Relaxed structures from a DFT study of W on Al's site in AlAs (F-43m)

They can include metastable forms and reference structures, such as a clean host or a free molecule. Learned potentials proposed many of the starting structures, and made any amorphous part.

A periodic cell (Al63As64W, atomic moments summing to 2.3 μB), relaxed in r2SCAN:
128
Lattice="-11.3574 0 11.3574 0 11.3574 11.3574 -11.3574 11.3574 0" pbc="T T T"
Al -2.843 0.006 2.843
Al -8.521 5.683 2.837
Al -2.836 5.666 2.835
Al -11.352 14.188 2.847
Al -11.343 8.528 2.852
Al -8.478 11.337 2.882
As -4.26 4.256 4.26
As -7.098 7.1 4.259
As -9.929 9.938 4.277
As -12.776 12.775 4.264
Al -5.679 0.006 5.678
Al -5.679 5.678 5.678
Al 0.002 5.677 5.677
Al -14.191 8.516 5.68
Al -8.517 8.511 5.69
Al -11.353 11.357 5.687
Al -5.679 11.357 5.678
Al -14.193 14.199 5.681
As -7.098 4.256 7.097
As -9.939 7.091 7.103
As -4.259 7.1 7.098
As -12.777 9.939 7.102
As -7.096 9.937 7.098
As -15.616 12.781 7.1
As -9.936 12.783 7.101
As -12.776 15.622 7.101
Al -8.517 0.006 8.512
Al -8.523 5.666 8.521
Al -2.836 5.686 8.522
Al -17.036 8.517 8.525
Al -11.357 8.515 8.519
Al -5.686 8.512 8.518
Al -2.882 11.341 8.472
Al -14.196 11.36 8.52
Al -8.516 11.357 8.516
Al -17.035 14.199 8.522
Al -11.356 14.201 8.52
As -9.944 4.242 9.94
As -12.778 7.095 9.938
As -7.104 7.092 9.937
As -15.614 9.94 9.939
As -9.938 9.939 9.936
As -4.271 9.941 9.93
As -18.454 12.774 9.939
As -12.776 12.781 9.939
As -7.101 12.783 9.934
As -15.614 15.622 9.938
As -9.939 15.624 9.939
As -12.775 18.469 9.939
W -11.377 0.069 11.339
Al -2.842 8.536 11.35
Al -17.035 5.678 11.355
Al -11.359 5.67 11.356
Al -5.681 5.676 11.358
Al -19.867 8.53 11.371
Al -14.197 8.515 11.358
Al -8.52 8.516 11.355
Al -17.031 11.357 11.362
Al -11.358 11.357 11.357
Al -5.686 11.359 11.352
Al -19.872 14.187 11.362
Al -14.195 14.201 11.358
Al -8.519 14.201 11.356
Al -2.855 14.197 11.351
Al -11.357 17.044 11.358
As -12.774 4.242 12.772
As -15.612 7.091 12.776
As -9.94 7.095 12.774
As -18.441 9.939 12.786
As -12.779 9.939 12.777
As -7.102 9.94 12.774
As -21.244 12.737 12.832
As -15.615 12.782 12.778
As -9.94 12.782 12.775
As -4.263 12.775 12.774
As -18.456 15.613 12.782
As -12.777 15.624 12.776
As -7.1 15.622 12.776
As -15.613 18.459 12.77
As -9.938 18.467 12.777
As -12.755 21.306 12.778
Al -8.518 5.679 14.197
Al -17.026 8.512 14.198
Al -11.359 8.515 14.194
Al -5.68 8.518 14.19
Al -14.2 11.357 14.198
Al -8.52 11.361 14.194
Al -17.035 14.193 14.204
Al -11.359 14.201 14.195
Al -5.68 14.199 14.192
Al -14.194 17.042 14.196
As -12.776 7.091 15.611
As -15.618 9.937 15.618
As -9.939 9.939 15.611
As -18.437 12.779 15.636
As -12.781 12.783 15.612
As -7.1 12.781 15.614
As -21.289 15.614 15.618
As -15.615 15.624 15.612
As -9.939 15.622 15.614
As -18.454 18.459 15.616
As -12.771 18.457 15.617
As -15.619 21.293 15.619
Al -14.197 8.512 17.027
Al -8.524 8.517 17.034
Al -11.362 11.358 17.026
Al -19.867 14.194 17.039
Al -14.205 14.196 17.033
Al -8.522 14.199 17.032
Al -17.036 17.036 17.036
Al -11.361 17.035 17.037
As -12.784 9.941 18.441
As -15.638 12.781 18.434
As -9.941 12.776 18.449
As -12.785 15.621 18.449
As -18.459 15.624 18.459
As -21.301 18.459 18.459
As -15.62 18.461 18.454
As -18.455 21.293 18.453
Al -11.366 8.535 19.87
Al -17.038 14.195 19.867
Al -11.363 14.199 19.855
Al -19.876 17.042 19.879
Al -14.2 17.038 19.872
As -12.85 12.776 21.217
As -15.622 15.62 21.288
As -18.456 18.458 21.302
As -21.299 21.307 21.313

A periodic cell (Al63As64W, charge +2, atomic moments summing to 0.9 μB), relaxed in r2SCAN:
128
Lattice="-11.3574 0 11.3574 0 11.3574 11.3574 -11.3574 11.3574 0" pbc="T T T"
Al -5.676 5.678 0.021
Al -2.874 2.884 0.055
Al -8.469 8.474 0.053
Al -2.874 0.051 2.879
Al -5.689 2.852 2.855
Al -0.046 2.875 2.878
Al -8.51 5.671 2.853
Al -2.846 5.693 2.856
Al -11.313 8.491 2.871
Al -5.668 8.511 2.854
Al -8.487 11.316 2.878
As -4.258 4.263 4.262
As -7.098 7.101 4.261
As -9.944 9.945 4.276
As -12.769 12.775 4.278
Al -5.679 0.019 5.679
Al -8.512 2.851 5.67
Al -2.846 2.851 5.686
Al -11.342 5.682 5.673
Al -5.679 5.681 5.679
Al -0.016 5.681 5.683
Al -14.195 8.524 5.689
Al -8.511 8.511 5.686
Al -2.847 8.511 5.67
Al -5.679 11.342 5.678
Al -11.355 11.359 5.711
Al -8.517 14.195 5.69
As -7.1 4.263 7.095
As -9.943 7.107 7.098
As -4.26 7.101 7.096
As -12.78 9.939 7.105
As -7.106 9.942 7.1
As -15.611 12.779 7.1
As -9.933 12.784 7.106
As -12.776 15.613 7.103
Al -8.485 0.051 8.478
Al -11.313 2.875 8.479
Al -5.669 2.852 8.502
Al -14.197 5.69 8.524
Al -8.512 5.693 8.501
Al -2.848 5.671 8.504
Al -17.024 8.52 8.524
Al -11.355 8.525 8.523
Al -5.691 8.511 8.502
Al -0.045 8.491 8.484
Al -2.871 11.315 8.477
Al -14.193 11.362 8.524
Al -8.522 11.357 8.524
Al -11.359 14.194 8.524
Al -5.686 14.198 8.524
Al -8.516 17.027 8.526
As -9.947 4.283 9.933
As -12.781 7.108 9.936
As -7.105 7.105 9.934
As -15.613 9.939 9.938
As -9.939 9.943 9.938
As -4.278 9.946 9.932
As -18.439 12.777 9.937
As -12.776 12.779 9.938
As -7.103 12.784 9.935
As -15.613 15.615 9.934
As -9.934 15.615 9.937
As -12.773 18.441 9.937
Al -8.484 2.885 11.302
Al -5.682 5.679 11.335
Al -2.888 8.475 11.303
Al -11.358 5.71 11.357
Al -14.193 8.525 11.362
Al -8.523 8.525 11.353
Al -17.012 11.36 11.359
Al -11.358 11.36 11.357
Al -5.704 11.36 11.355
Al -14.194 14.194 11.352
Al -8.522 14.194 11.362
Al -11.357 17.012 11.357
W -11.355 22.696 11.359
As -21.303 12.768 12.727
As -12.798 21.306 12.739
As -12.77 4.283 12.781
As -15.611 7.105 12.78
As -9.935 7.108 12.778
As -18.438 9.945 12.782
As -12.776 9.943 12.776
As -7.103 9.94 12.776
As -15.613 12.784 12.778
As -9.939 12.779 12.776
As -4.277 12.778 12.777
As -18.455 15.623 12.779
As -12.781 15.615 12.777
As -7.102 15.614 12.78
As -9.943 18.441 12.778
As -15.627 18.453 12.78
Al -8.519 5.691 14.19
Al -11.36 8.525 14.191
Al -5.692 8.521 14.191
Al -14.194 11.357 14.19
Al -8.522 11.362 14.191
Al -17.029 14.198 14.189
Al -11.356 14.194 14.19
Al -14.2 17.027 14.188
As -12.772 7.107 15.616
As -15.61 9.942 15.614
As -9.936 9.939 15.609
As -18.456 12.79 15.614
As -12.783 12.784 15.608
As -7.104 12.778 15.615
As -21.284 15.618 15.616
As -15.621 15.621 15.616
As -9.94 15.614 15.611
As -18.458 18.458 15.617
As -12.79 18.461 15.609
As -15.62 21.288 15.616
Al -8.521 8.524 17.026
Al -11.361 11.36 17.003
Al -14.198 14.196 17.023
Al -17.037 17.04 17.035
As -12.772 9.946 18.437
As -9.948 12.775 18.436
As -15.617 12.79 18.457
As -18.452 15.621 18.455
As -12.79 15.618 18.455
As -21.283 18.461 18.462
As -15.616 18.457 18.454
As -18.454 21.289 18.457
As -12.768 12.762 21.35
As -15.617 15.621 21.293
As -18.446 18.452 21.292
As -21.277 21.303 21.332

A periodic cell (Al26As27W, charge +3), relaxed in HSE06 with forces of up to 0.10 eV/Å left:
54
Lattice="-8.5181 0 8.5181 0 8.5181 8.5181 -8.5181 8.5181 0" pbc="T T T"
Al -2.897 2.901 0.088
Al -5.626 5.633 0.076
Al -5.674 2.854 2.846
Al -2.893 0.088 2.894
Al -0.081 2.897 2.893
Al -8.446 5.631 2.892
Al -2.852 5.671 2.853
Al -5.629 8.449 2.889
As -4.256 4.253 4.262
As -7.1 7.105 4.28
As -9.923 9.93 4.285
Al -5.621 0.089 5.622
Al -8.436 2.899 5.623
Al -0.074 5.632 5.626
Al -2.894 8.446 5.625
Al -2.838 2.849 5.675
Al -11.342 5.697 5.695
Al -5.667 5.67 5.664
Al -8.511 8.512 5.707
Al -5.697 11.347 5.696
As -7.104 4.287 7.103
As -9.934 7.104 7.102
As -4.283 7.105 7.099
As -12.748 9.932 7.109
As -7.099 9.939 7.101
As -9.926 12.759 7.108
Al -5.624 2.897 8.432
Al -2.892 5.631 8.441
Al -8.517 5.705 8.518
Al -11.33 8.514 8.524
Al -5.705 8.514 8.514
Al -8.516 11.329 8.52
W -8.508 16.972 8.532
As -9.931 4.288 9.933
As -12.754 7.106 9.938
As -7.102 7.105 9.934
As -15.675 9.913 9.872
As -9.936 9.94 9.936
As -4.286 9.933 9.929
As -7.106 12.76 9.93
As -9.952 15.635 9.94
As -12.78 12.779 9.956
Al -5.695 5.696 11.341
Al -8.523 8.515 11.331
Al -11.342 11.347 11.34
As -9.936 7.107 12.755
As -7.108 9.934 12.751
As -12.779 9.975 12.777
As -15.596 12.78 12.774
As -9.962 12.778 12.779
As -12.776 15.602 12.776
As -12.775 12.779 15.596
As -15.609 15.638 15.607
As -9.865 9.892 15.698

A periodic cell (Al26As27W, charge +2, net moment 1 μB), relaxed in HSE06:
54
Lattice="-8.5181 0 8.5181 0 8.5181 8.5181 -8.5181 8.5181 0" pbc="T T T"
Al -2.855 2.866 0.067
Al -5.626 5.633 0.064
Al -2.876 0.068 2.881
Al -5.681 2.845 2.853
Al -0.05 2.873 2.876
Al -8.474 5.654 2.866
Al -2.839 5.678 2.854
Al -5.654 8.484 2.868
As -4.258 4.262 4.26
As -7.105 7.111 4.265
As -9.92 9.932 4.279
Al -5.644 0.067 5.64
Al -8.47 2.871 5.644
Al -2.861 8.483 5.65
Al -2.835 2.844 5.666
Al -11.345 5.689 5.697
Al -5.679 5.678 5.663
Al -0.047 5.653 5.65
Al -8.511 8.514 5.704
Al -5.682 11.347 5.701
As -7.11 4.284 7.093
As -9.938 7.106 7.105
As -4.277 7.108 7.088
As -12.754 9.94 7.099
As -7.098 9.94 7.105
As -9.93 12.763 7.1
Al -5.66 2.869 8.451
Al -2.889 5.637 8.452
Al -8.518 5.699 8.518
Al -11.344 8.516 8.522
Al -5.691 8.517 8.515
Al -8.516 11.341 8.519
W -8.509 16.974 8.525
As -9.927 4.284 9.942
As -12.759 7.107 9.948
As -7.098 7.106 9.931
As -15.647 9.93 9.878
As -9.938 9.941 9.931
As -4.281 9.941 9.938
As -12.79 12.771 9.938
As -7.104 12.764 9.938
As -9.989 15.626 9.913
Al -5.69 5.69 11.341
Al -8.523 8.515 11.332
Al -11.352 11.348 11.335
As -9.93 7.113 12.77
As -7.116 9.934 12.758
As -12.776 9.964 12.777
As -15.595 12.778 12.784
As -9.959 12.778 12.771
As -12.778 15.605 12.779
As -12.76 12.768 15.615
As -15.57 15.618 15.64
As -9.901 9.914 15.69

A periodic cell (Al26As27W, charge +1, net moment 2 μB), relaxed in HSE06:
54
Lattice="-8.5181 0 8.5181 0 8.5181 8.5181 -8.5181 8.5181 0" pbc="T T T"
Al -2.845 2.849 0.034
Al -5.649 5.654 0.032
Al -5.678 2.845 2.842
Al -0.032 2.853 2.847
Al -2.841 5.682 2.844
Al -2.859 0.043 2.859
Al -8.491 5.654 2.868
Al -5.661 8.506 2.855
As -4.259 4.265 4.26
As -7.097 7.108 4.262
As -9.933 9.942 4.271
Al -5.659 0.043 5.66
Al -8.489 2.849 5.673
Al -2.838 2.845 5.676
Al -11.35 5.683 5.686
Al -5.677 5.682 5.674
Al -0.029 5.656 5.652
Al -8.516 8.518 5.687
Al -2.852 8.507 5.667
Al -5.684 11.353 5.686
As -7.1 4.278 7.097
As -9.938 7.104 7.099
As -4.266 7.109 7.095
As -12.762 9.943 7.101
As -7.099 9.942 7.099
As -9.934 12.774 7.1
Al -5.67 2.852 8.481
Al -8.518 5.691 8.518
Al -2.867 5.656 8.484
Al -11.348 8.518 8.52
Al -5.687 8.518 8.517
Al -8.517 11.351 8.519
W -8.512 16.986 8.524
As -9.937 4.278 9.938
As -12.77 7.107 9.941
As -7.098 7.104 9.938
As -15.627 9.939 9.925
As -9.936 9.942 9.937
As -4.273 9.943 9.935
As -12.784 12.771 9.94
As -7.101 12.775 9.937
As -9.96 15.601 9.956
Al -8.519 8.518 11.35
Al -5.685 5.684 11.35
Al -11.352 11.352 11.352
As -9.939 7.109 12.773
As -7.103 9.943 12.766
As -12.776 9.954 12.779
As -15.612 12.771 12.771
As -9.942 12.77 12.786
As -12.776 15.618 12.778
As -9.921 9.932 15.636
As -12.767 12.77 15.614
As -15.594 15.601 15.597

A periodic cell (Al26As27W, charge -1, net moment 4 μB), relaxed in HSE06:
54
Lattice="-8.5181 0 8.5181 0 8.5181 8.5181 -8.5181 8.5181 0" pbc="T T T"
Al -2.845 5.674 2.83
Al -8.518 11.344 2.836
As -7.107 7.088 4.245
As -9.951 9.929 4.245
As -4.268 4.253 4.252
Al -5.689 5.674 5.675
Al -8.528 8.507 5.66
Al -11.367 11.336 5.67
Al -5.691 11.356 5.67
Al -8.515 14.184 5.686
As -7.105 4.252 7.089
As -9.948 7.092 7.09
As -4.26 7.089 7.091
As -12.792 9.929 7.086
As -7.106 9.926 7.089
As -9.951 12.76 7.086
W -8.532 0.028 8.505
Al -8.527 5.665 8.511
Al -11.377 8.507 8.509
Al -5.676 8.508 8.512
Al -14.202 11.343 8.52
Al -8.527 11.348 8.511
Al -2.854 11.348 8.502
Al -11.349 14.185 8.523
Al -5.701 14.184 8.498
As -9.948 4.252 9.932
As -12.792 7.088 9.93
As -7.106 7.094 9.931
As -15.619 9.933 9.938
As -9.948 9.926 9.932
As -4.259 9.929 9.935
As -12.786 12.776 9.925
As -7.102 12.76 9.935
As -9.907 15.615 9.896
Al -11.367 11.356 11.347
Al -8.539 14.183 11.338
Al -11.345 16.998 11.331
Al -5.681 5.673 11.355
Al -14.202 8.521 11.353
Al -8.525 8.508 11.362
Al -5.685 11.335 11.352
As -9.947 7.089 12.776
As -12.789 9.947 12.766
As -7.102 9.929 12.778
As -15.629 12.776 12.768
As -9.948 12.776 12.768
As -12.787 15.63 12.769
Al -11.374 8.522 14.181
Al -8.535 11.35 14.182
Al -11.374 14.192 14.183
Al -14.224 16.998 14.211
As -9.963 9.945 15.589
As -12.788 12.775 15.608
As -15.661 15.615 15.646

A periodic cell (Al26As27W, charge -3), relaxed in HSE06:
54
Lattice="-8.5181 0 8.5181 0 8.5181 8.5181 -8.5181 8.5181 0" pbc="T T T"
Al -2.847 2.849 0.08
As -7.095 7.1 4.225
As -4.257 4.259 4.26
As -9.94 9.936 4.253
Al -8.431 2.851 5.668
Al -5.687 5.686 5.684
Al -2.778 8.366 5.737
Al -8.505 8.511 5.663
Al -11.35 11.346 5.689
As -7.053 4.259 7.125
As -4.262 7.037 7.143
As -9.924 7.094 7.112
As -12.787 9.935 7.097
As -7.081 9.931 7.109
As -9.936 12.782 7.099
Al -8.5 5.66 8.537
Al -11.373 8.512 8.53
Al -5.654 8.502 8.536
Al -8.507 11.371 8.528
Al -14.222 11.289 8.595
Al -11.289 14.208 8.598
As -15.724 9.822 9.837
As -9.802 15.733 9.781
As -12.813 7.103 9.94
As -7.09 12.803 9.947
As -9.912 4.258 9.983
As -7.068 7.077 9.966
As -9.926 9.93 9.955
As -4.241 9.915 9.98
As -12.758 12.747 9.959
Al -11.355 5.688 11.347
Al -14.237 8.596 11.321
Al -16.962 11.29 11.337
Al -8.581 14.258 11.291
Al -11.274 16.949 11.315
Al -8.498 8.501 11.38
Al -11.35 11.337 11.421
Al -5.681 11.339 11.355
Al -14.154 14.159 11.398
As -9.892 7.037 12.77
As -12.744 9.864 12.808
As -7.054 9.914 12.791
As -15.591 12.747 12.794
As -9.895 12.798 12.775
As -12.757 15.633 12.8
Al -14.133 11.336 14.203
Al -11.348 14.162 14.207
Al -16.956 14.206 14.26
Al -14.245 16.947 14.281
As -10.219 10.208 15.323
As -12.78 12.798 15.663
As -15.785 15.733 15.751
W -8.815 8.844 16.744
Al -14.269 14.26 16.972

A periodic cell (Al26As27W, charge -2, net moment 1 μB), relaxed in HSE06:
54
Lattice="-8.5181 0 8.5181 0 8.5181 8.5181 -8.5181 8.5181 0" pbc="T T T"
Al -5.69 8.507 2.829
Al -8.492 11.327 2.834
As -4.262 4.249 4.249
As -7.104 7.079 4.245
As -9.948 9.924 4.239
Al -5.688 5.667 5.681
Al -8.52 8.506 5.658
Al -2.845 8.494 5.661
Al -11.363 11.328 5.671
As -7.099 4.234 7.088
As -9.942 7.091 7.091
As -4.252 7.076 7.095
As -12.798 9.923 7.083
As -7.099 9.931 7.088
As -9.949 12.766 7.079
W -8.554 0.107 8.476
Al -8.522 5.651 8.508
Al -11.377 8.506 8.51
Al -5.667 8.505 8.507
Al -14.202 11.327 8.542
Al -8.521 11.361 8.509
Al -11.321 14.201 8.542
As -9.942 4.233 9.931
As -12.793 7.082 9.924
As -7.101 7.09 9.925
As -9.944 9.932 9.929
As -4.245 9.92 9.934
As -12.779 12.777 9.922
As -7.094 12.767 9.938
As -9.855 15.631 9.863
As -15.6 9.906 9.957
Al -11.355 5.668 11.336
Al -5.679 11.327 11.346
Al -8.546 14.199 11.323
Al -11.315 16.965 11.312
Al -8.523 8.505 11.358
Al -11.37 11.353 11.358
Al -14.191 14.183 11.354
As -9.936 7.075 12.769
As -12.783 9.922 12.765
As -7.094 9.921 12.776
As -15.621 12.777 12.765
As -9.945 12.783 12.765
As -12.782 15.632 12.766
Al -8.539 11.345 14.17
Al -14.19 11.353 14.177
Al -17.009 14.196 14.216
Al -11.37 14.185 14.181
Al -14.241 16.966 14.226
As -10.006 9.958 15.531
As -12.787 12.783 15.608
As -15.697 15.631 15.679
Al -11.372 11.343 17.003
Al -14.237 14.203 16.999

A periodic cell (Al26As27W, charge -1, net moment 2 μB), relaxed in HSE06:
54
Lattice="-8.5181 0 8.5181 0 8.5181 8.5181 -8.5181 8.5181 0" pbc="T T T"
Al -5.658 8.5 2.863
Al -8.51 11.351 2.851
As -4.258 4.252 4.261
As -7.102 7.089 4.261
As -9.941 9.931 4.25
Al -5.681 5.673 5.686
Al -8.516 8.517 5.675
Al -2.859 8.494 5.659
Al -11.353 11.341 5.681
Al -8.503 14.207 5.706
As -7.097 4.248 7.1
As -9.939 7.099 7.098
As -4.256 7.086 7.109
As -12.787 9.933 7.091
As -7.092 9.942 7.097
As -9.938 12.775 7.095
W -8.532 0.17 8.498
Al -8.518 5.669 8.518
Al -11.365 8.518 8.519
Al -5.67 8.517 8.521
Al -14.191 11.345 8.532
Al -8.515 11.363 8.521
Al -2.856 11.354 8.51
Al -11.323 14.205 8.536
Al -5.707 14.205 8.507
As -9.938 4.248 9.937
As -12.778 7.089 9.933
As -7.095 7.096 9.939
As -9.941 9.942 9.942
As -4.247 9.929 9.949
As -12.777 12.787 9.932
As -7.094 12.775 9.947
As -9.852 15.637 9.863
As -15.557 9.933 10.012
Al -8.53 14.209 11.334
Al -11.312 16.985 11.321
Al -11.353 5.673 11.353
Al -8.516 8.516 11.362
Al -5.679 11.339 11.359
Al -11.362 11.364 11.366
Al -14.186 14.196 11.367
As -9.93 7.088 12.776
As -12.774 9.937 12.779
As -7.091 9.929 12.787
As -15.618 12.789 12.78
As -9.935 12.795 12.774
As -12.777 15.647 12.778
Al -14.186 11.364 14.193
Al -8.522 11.358 14.177
Al -11.365 14.199 14.189
Al -14.238 16.986 14.238
As -10.021 9.972 15.521
As -12.778 12.794 15.621
As -15.693 15.632 15.697

A periodic cell (Al26As27W, charge -1, net moment 4 μB), relaxed in HSE06:
54
Lattice="-8.5181 0 8.5181 0 8.5181 8.5181 -8.5181 8.5181 0" pbc="T T T"
As -9.929 9.943 4.247
As -4.258 4.262 4.259
As -7.098 7.099 4.25
Al -8.538 2.855 5.686
Al -5.676 5.689 5.682
Al -8.513 8.517 5.671
Al -11.363 11.34 5.677
Al -8.518 14.187 5.681
As -7.097 4.269 7.098
As -9.938 7.108 7.098
As -4.243 7.102 7.099
As -12.795 9.942 7.107
As -7.095 9.94 7.098
As -9.944 12.766 7.091
W -8.52 0.01 8.516
Al -11.344 2.853 8.496
Al -5.691 2.851 8.541
Al -8.517 5.683 8.519
Al -11.368 8.516 8.523
Al -5.666 8.518 8.516
Al -8.517 11.358 8.519
Al -11.347 14.19 8.521
Al -5.687 14.189 8.515
As -9.938 4.269 9.94
As -12.793 7.101 9.937
As -7.096 7.109 9.939
As -9.939 9.94 9.939
As -4.24 9.943 9.93
As -12.776 12.783 9.937
As -7.091 12.767 9.946
As -9.929 15.559 9.942
As -15.583 9.979 9.981
Al -14.21 8.535 11.35
Al -11.332 17.021 11.338
Al -8.498 2.853 11.351
Al -11.358 5.689 11.355
Al -8.52 8.518 11.367
Al -5.672 11.34 11.361
Al -11.366 11.355 11.369
Al -14.194 14.194 11.359
Al -8.518 14.186 11.357
As -9.937 7.099 12.785
As -12.776 9.925 12.778
As -7.106 9.944 12.791
As -15.614 12.783 12.776
As -9.94 12.783 12.778
As -12.776 15.632 12.778
Al -11.341 8.535 14.207
Al -14.186 11.355 14.187
Al -11.358 14.192 14.197
Al -14.22 17.02 14.217
As -9.973 9.986 15.572
As -12.778 12.782 15.617
As -15.624 15.559 15.614

A periodic cell (Al26As27W, net moment 1 μB), relaxed in HSE06:
54
Lattice="-8.5181 0 8.5181 0 8.5181 8.5181 -8.5181 8.5181 0" pbc="T T T"
Al -2.84 2.843 0.005
Al -2.834 0.006 2.834
Al -0.019 2.852 2.844
Al -8.513 5.675 2.838
As -7.099 7.108 4.25
As -4.261 4.265 4.257
As -9.938 9.942 4.257
Al -2.839 2.84 5.673
Al -8.508 2.851 5.671
Al -11.358 5.689 5.673
Al -5.681 5.688 5.673
Al -0.013 5.676 5.675
Al -8.518 8.52 5.675
Al -5.682 11.366 5.682
As -7.099 4.275 7.094
As -9.942 7.109 7.095
As -4.261 7.104 7.094
As -12.779 9.946 7.091
As -7.099 9.942 7.097
As -9.94 12.778 7.095
W -8.518 0.015 8.512
Al -5.686 2.841 8.507
Al -8.521 5.688 8.515
Al -2.849 5.667 8.51
Al -11.365 8.523 8.515
Al -5.675 8.522 8.517
Al -8.519 11.358 8.517
Al -5.67 14.181 8.52
As -9.944 4.276 9.935
As -12.781 7.104 9.936
As -7.099 7.109 9.935
As -9.941 9.942 9.934
As -4.262 9.947 9.94
As -12.793 12.779 9.931
As -7.1 12.779 9.937
As -9.932 15.619 9.914
As -15.623 9.942 9.951
Al -11.359 11.366 11.346
Al -11.36 5.688 11.358
Al -5.682 5.688 11.357
Al -14.183 8.527 11.367
Al -8.522 8.521 11.357
Al -5.683 11.357 11.358
As -9.943 7.109 12.779
As -7.104 9.944 12.774
As -12.778 9.966 12.774
As -15.62 12.784 12.774
As -9.94 12.783 12.774
As -12.78 15.639 12.775
Al -11.375 8.526 14.183
Al -5.69 8.523 14.199
As -9.942 9.945 15.6
As -12.765 12.779 15.612
As -15.625 15.611 15.636

A periodic cell (Al26As27W, net moment 3 μB), relaxed in HSE06:
54
Lattice="-8.5181 0 8.5181 0 8.5181 8.5181 -8.5181 8.5181 0" pbc="T T T"
Al -2.845 0.016 2.841
Al -5.682 2.847 2.834
Al -8.51 5.687 2.849
Al -8.516 11.357 2.846
Al -5.65 8.502 2.868
As -4.263 4.27 4.256
As -7.095 7.104 4.266
As -9.941 9.946 4.262
Al -2.872 8.505 5.646
Al -5.679 0.018 5.672
Al -2.84 2.85 5.678
Al -11.355 5.679 5.679
Al -5.691 5.672 5.686
Al -8.517 8.522 5.678
As -7.11 4.25 7.103
As -9.942 7.109 7.097
As -4.271 7.104 7.092
As -12.775 9.947 7.094
As -7.103 9.951 7.096
As -9.941 12.794 7.095
W -8.53 0.059 8.506
Al -14.189 5.688 8.528
Al -8.521 5.684 8.514
Al -2.848 5.692 8.507
Al -11.36 8.524 8.52
Al -5.683 8.525 8.511
Al -14.196 11.353 8.518
Al -8.52 11.371 8.516
Al -2.852 11.36 8.51
As -9.932 4.249 9.926
As -12.768 7.102 9.942
As -7.1 7.107 9.933
As -4.265 9.945 9.934
As -9.939 9.951 9.933
As -12.781 12.785 9.932
As -7.099 12.793 9.937
As -9.935 15.616 9.945
As -15.561 9.919 9.999
Al -11.348 5.671 11.348
Al -5.685 5.681 11.352
Al -8.523 8.523 11.351
Al -11.362 11.36 11.358
As -9.944 7.106 12.766
As -12.778 9.948 12.775
As -7.102 9.946 12.768
As -15.618 12.784 12.777
As -9.941 12.786 12.772
As -12.78 15.623 12.776
Al -8.528 5.69 14.186
Al -14.193 11.36 14.194
Al -8.526 11.361 14.18
As -10.011 9.945 15.537
As -12.779 12.789 15.615
As -15.611 15.615 15.615

A periodic cell (Al26As27W, charge +3), relaxed in DD-RSH-CAM:
54
Lattice="-8.5181 0 8.5181 0 8.5181 8.5181 -8.5181 8.5181 0" pbc="T T T"
Al -2.896 2.9 0.087
Al -5.627 5.633 0.076
Al -5.674 2.854 2.845
Al -2.892 0.089 2.894
Al -0.08 2.896 2.892
Al -8.447 5.631 2.891
Al -2.852 5.671 2.853
Al -5.63 8.451 2.887
As -4.256 4.253 4.262
As -7.099 7.106 4.279
As -9.923 9.931 4.286
Al -5.621 0.089 5.622
Al -8.438 2.897 5.624
Al -0.073 5.632 5.626
Al -2.892 8.449 5.627
Al -2.838 2.849 5.675
Al -11.342 5.696 5.695
Al -5.667 5.67 5.664
Al -8.51 8.511 5.707
Al -5.697 11.347 5.696
As -7.104 4.287 7.103
As -9.934 7.105 7.102
As -4.282 7.106 7.098
As -12.748 9.932 7.109
As -7.099 9.939 7.101
As -9.925 12.759 7.109
Al -5.625 2.896 8.433
Al -2.891 5.631 8.441
Al -8.517 5.705 8.518
Al -11.33 8.513 8.525
Al -5.705 8.514 8.514
Al -8.516 11.329 8.52
W -8.508 16.967 8.533
As -9.931 4.289 9.933
As -12.754 7.107 9.938
As -7.103 7.106 9.934
As -15.677 9.912 9.869
As -9.936 9.94 9.937
As -4.287 9.933 9.929
As -7.107 12.761 9.93
As -9.954 15.635 9.941
As -12.78 12.779 9.957
Al -5.695 5.696 11.34
Al -8.523 8.515 11.331
Al -11.342 11.346 11.34
As -9.937 7.107 12.755
As -7.109 9.934 12.751
As -12.779 9.976 12.777
As -15.596 12.78 12.774
As -9.962 12.778 12.779
As -12.776 15.601 12.776
As -12.776 12.779 15.595
As -15.608 15.638 15.606
As -9.862 9.89 15.702

A periodic cell (Al26As27W, charge +2, net moment 1 μB), relaxed in DD-RSH-CAM:
54
Lattice="-8.5181 0 8.5181 0 8.5181 8.5181 -8.5181 8.5181 0" pbc="T T T"
Al -2.854 2.866 0.066
Al -5.626 5.633 0.064
Al -2.876 0.068 2.881
Al -5.681 2.845 2.853
Al -0.049 2.872 2.876
Al -8.475 5.655 2.866
Al -2.839 5.678 2.854
Al -5.657 8.486 2.867
As -4.258 4.262 4.26
As -7.105 7.112 4.265
As -9.919 9.932 4.28
Al -5.644 0.068 5.64
Al -8.472 2.87 5.644
Al -2.835 2.844 5.666
Al -11.345 5.689 5.697
Al -5.679 5.678 5.664
Al -0.046 5.654 5.65
Al -8.511 8.514 5.704
Al -2.859 8.486 5.651
Al -5.682 11.347 5.701
As -7.111 4.284 7.093
As -9.938 7.106 7.105
As -4.276 7.109 7.087
As -12.754 9.94 7.1
As -7.098 9.94 7.105
As -9.93 12.763 7.1
Al -5.661 2.869 8.451
Al -2.889 5.636 8.452
Al -8.518 5.698 8.518
Al -11.344 8.516 8.523
Al -5.69 8.517 8.515
Al -8.516 11.341 8.519
W -8.508 16.968 8.525
As -9.927 4.284 9.943
As -12.76 7.108 9.949
As -7.098 7.106 9.931
As -15.648 9.932 9.875
As -9.937 9.941 9.931
As -4.282 9.941 9.937
As -12.79 12.771 9.939
As -7.105 12.764 9.938
As -9.992 15.623 9.914
Al -5.69 5.689 11.34
Al -8.523 8.515 11.332
Al -11.352 11.347 11.335
As -9.931 7.113 12.769
As -7.116 9.934 12.758
As -12.776 9.965 12.777
As -15.595 12.778 12.784
As -9.96 12.778 12.771
As -12.778 15.605 12.779
As -12.76 12.768 15.615
As -15.567 15.615 15.638
As -9.899 9.916 15.693
